Calculated properties

B2 CoFe in Pm-3m
functional: GGA-PBEsol
lattice constant a: 2.800 Å
density: 8.684 g/cm³
mean distance to the nearest neighbour: 2.425 Å
lab value: a = 2.86 Å (wairauite), density 8.23 g/cm³ (wairauite, calculated from X-ray cell)

BAlSb2 in R3m, +1% biaxial strain parallel to (0001)
functional: GGA-PBE
lattice constant a: 4.088 Å
lattice constant c: 20.33 Å
density: 4.761 g/cm³
mean distance to the nearest neighbour: 2.414 Å
shortest distance from Al to its first shell of neighbours: 2.596 Å
longest distance from Al to its first shell of neighbours: 2.696 Å

Ti2CN in Pmm2, +1.2% biaxial strain parallel to (100)
functional: GGA-PBE
lattice constant a: 2.678 Å
lattice constant b: 3.013 Å
lattice constant c: 5.215 Å
density: 4.804 g/cm³
mean distance to the nearest neighbour: 2.191 Å
shortest distance from N to its first shell of neighbours: 2.187 Å

PdMn in P4/mmm
functional: DFT-LDA
remark: doubtful: the run may have ended in a false, metastable or unconverged electronic or spin state
volume: 13.2 Å³ per atom
lab value: volume 14.84 Å³/atom (diffraction)

V2O5 in Cm, on the lattice of Ta2O5
functional: r²SCAN
remark: doubtful
hole mass (harmonic mean over directions): 1.587 m_e

GaAlNP in P3m1, -3% biaxial strain in the (10-10) plane
functional: GGA-PBEsol
remark: without LO-TO splitting
highest zone-center phonon: 705 cm⁻¹

MgZnHgTe3 in Imm2
functional: GGA-PBEsol
hole mass (harmonic mean over directions): 0.164 m_e

ZrTe in P-6m2, -0.75% biaxial strain in the (0001) plane
functional: DFT-LDA
calculated band gap: 0.00 eV

RhPt2Pd2Au3 in P2/m
functional: GGA-PBE
density of states within about 0.2 eV of the Fermi level: 1.244 states/eV per atom

Mg2CdHgTe4 in Cm, +2% biaxial strain parallel to (010)
functional: GGA-PBE
volume: 36.3 Å³ per atom

HfZr2TiO8 in Amm2, at p = 8 GPa
functional: GGA-PBE
volume: 10.7 Å³ per atom

wurtzite Si0.5Ge0.5 in P6_3mc
functional: SCAN
remark: doubtful: it includes the strain energy of another functional's geometry
formation energy: 0.04 eV per atom